First-principles data

Q: What does DFT (r2SCAN) give for tetragonal Al1 Mg1 Zn2 in P4/mmm?
A: The formation energy is 0.0 eV per atom.

Task: estimate the r²SCAN+rVV10 result for monoclinic Bi5 In7 in Cm.
Answer: resistivity times mean free path along worst axis 26.1 ×10⁻¹⁶ Ω m²

Task: estimate the DFT (r2SCAN) result for monoclinic Cu1 S2 Sb1 in C2/c.
Answer: energy above hull 37 meV/atom, cohesive energy 3.38 eV/atom, density 4.81 g/cm³ and formation energy with spin-orbit coupling -0.284 eV/atom
Measurements on Cu1 S2 Sb1 (Pnma) find a formation enthalpy of -127 kJ/mol (at 298 K, by electromotive force measurements). Measurements on Cu1 S2 Sb1 (chalcostibite, Pnma) find a density of 4.95 g/cm³ (natural mineral).

Q: What does DFT (r2SCAN) give for trigonal K2 Mg2 O7 Si2 in P-31m?
A: The field gradient Vzz (K) is -5.01 ×10²¹ V/m², the field gradient's asymmetry (K) is 0.00, the quadrupole coupling size (K) is 7.30 MHz, the highest NQR line (K) is 3.65 MHz, the field gradient Vzz (Mg) is 0.081 ×10²¹ V/m² and the field gradient's asymmetry (Mg) is 0.00.

Q: What does DFT (r2SCAN) give for tetragonal Al1 Ir3 La2 Si4 in P-4m2?
A: The electrons per atom (filled shells, La 5d) is 2.3, the band centre from the Fermi level (filled shells, La 5d) is -2.83 eV, the electrons per atom (filled shells, La 4f) is 0.2, the band centre from the Fermi level (filled shells, La 4f) is -1.97 eV, the electrons per atom (filled shells, Ir 5d) is 8.1 and the band centre from the Fermi level (filled shells, Ir 5d) is -3.02 eV.

Task: estimate the DFT (r2SCAN) result for rhombohedral Ru1 Ta2 V3 in R-3m.
Answer: colour CIELAB (L*) 83, colour CIELAB (a*) -1, colour CIELAB (b*) 1 and colour CIELAB (C*) 2

Task: estimate the DFT (r2SCAN) result for YbFe6Ga6 in Immm.
Answer: net magnetic moment 0.9 μB per atom

Task: estimate the DFT (r2SCAN) result for cubic Hf1 Nb1 V4 in F-43m.
Answer: log moment slope with log volume 6.78 and hydrostatic bulk modulus 159 GPa

Q: What does r²SCAN+U give for trigonal B2 F8 In1 Mn1 in P-3m1?
A: The electron density of states mass is 2.9 m_e, the effective density of conduction states at 300 K is 1.2e+20 per cm³, the distance to the next conduction band of its spin is 0.68 eV, the hole mass is 0.36 m_e, the hole density of states mass is 1.8 m_e and the effective density of valence states at 300 K is 6.1e+19 per cm³.

Q: What does r²SCAN+U give for trigonal F9 Mn1 Tl3 Zn2 in P-3m1?
A: The Curie Weiss temperature is -8.2 K.

Task: estimate the DFT (r2SCAN) result for trigonal Au3 Sc1 Zn2 in P-3m1.
Answer: plasma frequency 5.39 eV, rms Fermi velocity 7.30 ×10⁵ m/s, resistivity times mean free path 13.1 ×10⁻¹⁶ Ω m², lowest plasma frequency 4.33 eV, highest plasma frequency 5.84 eV and resistivity times mean free path along best axis 11.2 ×10⁻¹⁶ Ω m²

Q: What does DFT (r2SCAN) give for tetragonal Li2 Mg1 O4 Ti1 in I-4m2?
A: The electron mass (in the ab plane) is 0.57 m_e.

Q: What does DFT (r2SCAN) give for orthorhombic Pa2CHTe2 in Ibam?
A: The volume is 21 Å³ per atom.

Q: What does DFT (r2SCAN) give for Sc3Si2 in P4/mbm?
A: The wavelength (dip in reflectance) is 740 nm and the reflectance (dip in reflectance) is 43 %.

Q: What does r²SCAN+rVV10 give for triclinic C28H16N4O2S2 in P-1?
A: The nearest neighbours (C–H) is 1.08 Å, the nearest neighbours (C–N) is 1.16 Å, the nearest neighbours (C–O) is 1.35 Å, the nearest neighbours (C–C) is 1.36 Å and the nearest neighbours (C–S) is 1.72 Å.

Task: estimate the hybrid DFT (HSE06) result for orthorhombic Co1 Ni2 P1 in Pnma.
Answer: theoretical band gap 0.0 eV

Q: What does DFT (r2SCAN) give for Ca2RhPd3Sn4 in P-4m2?
A: The states at Fermi level with spin-orbit coupling is 0.50 per eV per atom.

Task: estimate the r²SCAN+rVV10 result for monoclinic As1 In1 Se3 in C2/m.
Answer: electrons per atom (filled shells, In 5s) 1.0, band centre from the valence band top (filled shells, In 5s) -6.01 eV, electrons per atom (filled shells, In 5p) 1.6, electrons per atom (filled shells, As 4s) 1.8, band centre from the valence band top (filled shells, As 4s) -10.83 eV and electrons per atom (filled shells, As 4p) 2.8

Task: estimate the DFT (r2SCAN) result for hexagonal B4 Rh6 Sr1 in P6/mmm.
Answer: width of hyperbolic range 0.00 eV and mean interband ε2 from 800 to 2500 nm 20

Q: What does DFT (r2SCAN) give for Ni8Ge2B3 in Pmmn?
A: The electrons per atom (filled shells, Ni 3d) is 8.8, the band centre from the Fermi level (filled shells, Ni 3d) is -2.42 eV, the electrons per atom (filled shells, Ge 4s) is 1.5, the band centre from the Fermi level (filled shells, Ge 4s) is -9.97 eV, the electrons per atom (filled shells, Ge 4p) is 3.1 and the band centre from the Fermi level (filled shells, Ge 4p) is -4.75 eV.

Q: What does DFT (r2SCAN) give for orthorhombic Fe1 Ni4 in Immm?
A: The resistivity times mean free path along worst axis is 11.1 ×10⁻¹⁶ Ω m² and the spin polarisation of current is 62 %.

Task: estimate the r²SCAN+rVV10 result for Li2BaGeTeSe3 in Cm.
Answer: volume 27 Å³ per atom

Task: estimate the hybrid DFT (HSE06) result for CsK2MoS4 in Fmm2.
Answer: theoretical least direct gap 1.10 eV

Task: estimate the DFT (r2SCAN) result for orthorhombic Ru1 Sb1 Ti1 in Pnma.
Answer: interband ε2 (0.5 eV) 20, interband ε2 (0.75 eV) 21, interband ε2 (1 eV) 28, interband ε2 (1.25 eV) 28, interband ε2 (1.5 eV) 25 and interband ε2 (2 eV) 25